DFT results

InTlSr₂Cl₂Br₄ [Pm] by r²SCAN => static dielectric constant ε_0 9.7
PdF2-type MgF₂ by PBEsol (remark: without LO-TO splitting) => highest optical phonon frequency at Γ 459 1/cm; vs experimental value: MgF2 (rutile, P42/mnm): highest zone-centre phonon 511.2 cm⁻¹ (single crystal, 300 K, Raman spectroscopy)
HfCaGeO₅ [C2/c], ε_biax = +3% in the (001) plane by HSE06 => calculated band gap 5.40 eV
ordered Ga₀.₅Al₀.₅As₀.₅Sb₀.₅ [Pmm2], pressure: 1.5 GPa by PBEsol (remark: without LO-TO splitting) => highest optical phonon frequency at Γ 352 1/cm
Pb3SnSeS3 [Cm] by r²SCAN (remark: doubtful: the cells may differ in a second way, such as a distortion that only some of them made, so their differences needn't come from the stated change) => hole conductivity effective mass (directional harmonic mean) 0.139 mₑ
ordered TiAsTe₀.₅Se₀.₅ [Imm2] by r²SCAN => ρ 6.519 g/cm³, average nearest-neighbor distance ⟨d_NN⟩ 2.649 angstrom, Te–neighbour distance averaged over the 4 closest atoms 2.789 angstrom, Se–neighbour distance averaged over the 4 closest atoms 2.768 angstrom
LiCu2SbS4 [I-4] by r²SCAN (remark: without LO-TO splitting) => highest optical phonon frequency at Γ 392 1/cm
Ga₂Te₅ [I4/m], +2.4% strain applied along the [001] axis by DD-r²SCANH+SOC => calculated smallest direct gap 1.599 eV; vs experimental value: Ga2Te5 (I4/m): smallest direct gap 1.36 eV (film, optical absorption corrected for scattering)
Mg₂Si [Fm3̄m], ε_biax = +1% in the (001) plane by LC-ωPBE => calculated smallest direct gap 6.757 eV; vs experimental value: unstrained Mg2Si (Fm-3m): smallest direct gap 2.17 eV (roughly, at 77 K, by reflectivity)
ordered Mg₀.₅Zn₀.₅Hf₀.₅Ti₀.₅N₂ [P2/m], ε_biax = +1.2% in the (001) plane by HSE06 => calculated band gap 1.82 eV
ZrCu₂Te₃ [C2/m], pressure: 8 GPa by HSEsol => calculated band gap 0.00 eV
AlIn₂ [P4/mmm] by AM05 (remark: doubtful) => average Fermi velocity 9.904 10⁵ m/s
Cu₂Co₃Fe [P2/m] by PBEsol => lowest optical-branch frequency at the BZ center (negative for an imaginary mode) 93.02 1/cm
AlLa₂CaO [P4/mmm] by SCAN+rVV10 => calculated band gap 0.00 eV
Zn₅Mn [Cmmm] by PET-OMat-S (machine-learned potential) (remark: without LO-TO splitting) => highest optical phonon frequency at Γ 213 1/cm
ordered Mg₀.₂₅Zn₀.₇₅S [P4̄m2] by r²SCAN => lowest optical-branch frequency at the BZ center (negative for an imaginary mode) 73.68 1/cm, mean high-frequency relative permittivity 4.956, n_∞ (orientational average) 2.226, n_e − n_o -0.027
PbSr₃Se₄ [P4/mmm], ε_biax = -1% in the (001) plane by WC => calculated smallest direct gap 1.186 eV
AlBAs₂ [P4̄m2], ε_biax = -3% in the (100) plane by PET-OMAD-S (machine-learned potential) => energy relative to the unstrained structure 20.56 meV per atom, ⟨σ_∥⟩ (tension positive) -6.226 GPa
Na₂KP [Fm3̄m] by B3PW91 => calculated band gap 2.27 eV
Sr3BPO3 [P63/mmc] by r²SCAN+D4 => V/N 18.9 A^3/atom; vs experimental value: volume 19.02 Å³/atom (diffraction)
MgHg3S4 [P-43m] by PBEsol (remark: without LO-TO splitting) => highest optical phonon frequency at Γ 327 1/cm
Sr₂SbBr [P4/mmm] by AM05 (remark: without LO-TO splitting) => highest optical phonon frequency at Γ 146 1/cm
Ta₂MnO₆ [C2/m], with the lattice vectors of MnV₂O₆ by r²SCAN => calculated band gap 1.60 eV
CuBaBSe₃ [C2/m], pressure: 2 GPa by r²SCAN+D3(BJ)-ATM+SOC => calculated smallest direct gap 1.054 eV